DFT results

Within r²SCAN, PtPdTe₂Se₂ (010) (space group Pc) (13.0 Å thick film) is found to have a mean distance to the nearest neighbour of 2.610 Å, a distance between the film's outermost nuclei of 11.47 Å and a shortest distance between two atoms of 2.551 Å.

A (110)-oriented film of MnPt₂Al intermetallic (film thickness ~12 Å) was studied in HSE (remark: not the ground state), where its calculated band gap equals 0.0 eV.

Within r²SCAN, orthorhombic YNiO₃ perovskite (001) (7.7 Å thick film) is found to have a surface energy of 1.5 J/m².

Within DFT-LDA, Y₃Tl intermetallic (space group R3̄m) (with +0.75% equibiaxial strain applied parallel to (111)) is found to have a density of states within about 0.4 eV of the Fermi level of 1.220 states/eV per atom.

Within r²SCAN, YNiIn₂ intermetallic (space group Cmcm) is found to have a bulk modulus of 89 GPa.

Within HSE, Ba-site La (La_Ba) (6-fold site) in Ba₄RhO₆ (barium rhodium oxide) (space group I4/mmm) (1-in-12 replacement) is found to have a substitution energy of -3.4 eV.

Ga4TaNb3O16 (space group C2) was studied in r²SCAN, where its mean electron mass equals 1.11 electron masses.

Within r²SCAN, Hf5ZrO6 (space group P-6) is found to have a density of 11.93 g/cm³, a mean distance to the nearest neighbour of 2.161 Å, a lattice constant a of 5.225 Å, a lattice constant c of 6.356 Å, a mean distance from Zr to its 3 nearest neighbours of 2.264 Å and a mean distance from Hf to its 3 nearest neighbours of 2.191 Å.

Sn-site Ag (Ag_Sn) in SnTi₃O₇ (tin titanium oxide) (space group P2₁/m) (1-in-4 replacement) was studied in r²SCAN (remark: doubtful), where its net spin moment of the cell equals 1 μB.

Within PET-OMat-S (machine-learned potential), CoPSe (space group P2₁/c) is found to have a shear modulus (Hill average) of 94.06 GPa, a Young's modulus (Hill average) of 228.8 GPa, a Poisson's ratio (Hill average) of 0.216, a longitudinal speed of sound in a polycrystal of 6.470 km/s, a transverse speed of sound in a polycrystal of 3.893 km/s and an elastic Debye temperature of 519.0 K.

Within PET-OMat-S (machine-learned potential), Se-site As (As_Se) (4-fold site) in Cr₄TiSe₈ (chromium titanium selenide) (space group P3̄m1) (1-in-16 replacement) is found to have a substitution energy of 1.1 eV.

The (112̄0) surface plane of Hf₂Ni₄ZnGa intermetallic (space group P3̄m1) (10.1 Å thick film) was studied in vdW-DF3-opt2, where its work function equals 4.7 eV.

The (101) surface plane of RhCo intermetallic (space group I4₁/amd) (13.0 Å thick film) was studied in HSE (remark: doubtful), where its work function equals 4.5 eV.

A neutral missing Ni atom (V_Ni) (12-fold site) in Ni₆BSi₂ (space group P31m) (27-atom supercell) was studied in DFT-LDA, where its density of states within about 0.4 eV of the Fermi level equals 0.480 states/eV per atom.

The (110) surface of MoAs2 (space group Cmc21) (9.3 Å film) was studied in WC, where its density of states within about 0.2 eV of the Fermi level equals 0.682 states/eV per atom.

Within HSE, a neutral missing Pd atom (V_Pd) in Pd₄Ni₅ intermetallic (space group I4/mmm) (Ni-rich limit, 27-atom supercell) (remark: doubtful: it includes the strain energy of another functional's geometry) is found to have a defect formation energy of -0.5 eV.

Mg₆GaO₈ (magnesium gallium oxide) (space group Fm3̄m) was studied in r²SCAN, where its lattice constant a equals 8.398 Å.

Within vdW-DF-C09, the (0001) surface of Rh7Ni2 (space group P-31m) (12.8 Å film) is found to have a work function of 5.3 eV.

Al-site Ge (Ge_Al) in BeLa₃AlS₇ (beryllium lanthanum aluminum sulfide) (space group P6₃) (1-in-4 replacement) was studied in PET-OMat-S (machine-learned potential), where its substitution energy equals 2.4 eV.

Within optB86b-vdW, La₂PbI₂ (lanthanum lead iodide) (space group P3̄m1) is found to have a bulk modulus of 21 GPa.

Within HSE, PtAgCu3 (space group I4mm) is found to have a density of states within about 0.4 eV of the Fermi level of 0.250 states/eV per atom.

Hf₂Zr₆AsP₇ (space group Fmm2) (two dopants in close proximity) was studied in r²SCAN, where its shortest distance between the two As atoms equals 3.722 Å.

The (110) surface plane of Sc₅Ir₄In intermetallic (space group P4/mmm) (4.4 Å thick film) was studied in r²SCAN, where its surface energy equals 1.6 J/m².

Sn-site Si (Si_Sn) in cubic perovskite BaSnO₃ (25% Si-doped) was studied in rev-vdW-DF2, where its calculated widest gap near the Fermi level equals 0.442 eV and its calculated gap between filled and empty levels equals 0.442 eV. Measurements on undoped BaSnO3 (cubic perovskite, Pm-3m) find a band gap of 2.95 eV (single crystal, optical transmission).

Within r²SCAN, S substituting for O (next to 2 Ru) in Ba3ZrRu2O9 (space group P63/mmc) (1 in 18) is found to have a substitution energy of 2.6 eV.

Within HSE, the (110) surface plane of NbRhAu intermetallic (space group I4mm) (9.5 Å thick film) is found to have a work function of 4.9 eV.

A neutral missing Pt atom (V_Pt) (next to 4 In, 6 Pd and 2 Pt) in PtPdIn intermetallic (space group C2/m) (36-atom supercell) was studied in r2SCAN+SOC, where its density of states within about 0.4 eV of the Fermi level equals 0.345 states/eV per atom.

Within MACE-MPA-0 (machine-learned potential), Ba₂GeO₄ (space group P2₁/m) is found to have an energy of formation of -2.6 eV per atom.

TiBrClI (space group P2₁/m) was studied in HSE06+D3(BJ) (remark: doubtful: the cell's symmetry or starting geometry may have kept it from a lower structure), where its largest spin moment on one atom equals 0.215 μB.

Within r²SCAN, ScW intermetallic (space group P4/nmm) is found to have a volume of 20 Å³ per atom.

Within rVV10, a neutral missing Ru atom (V_Ru) in Ru₂Cl₅I (space group Amm2) (32-atom supercell) is found to have a density of states within about 0.4 eV of the Fermi level of 0.864 states/eV per atom.

A neutral Ga vacancy (12-fold site) in Rh2Ga5 (space group P-1) (28-atom cell, Rh-rich) was studied in HSE (remark: doubtful: it includes the strain energy of another functional's geometry), where its defect formation energy equals 0.4 eV.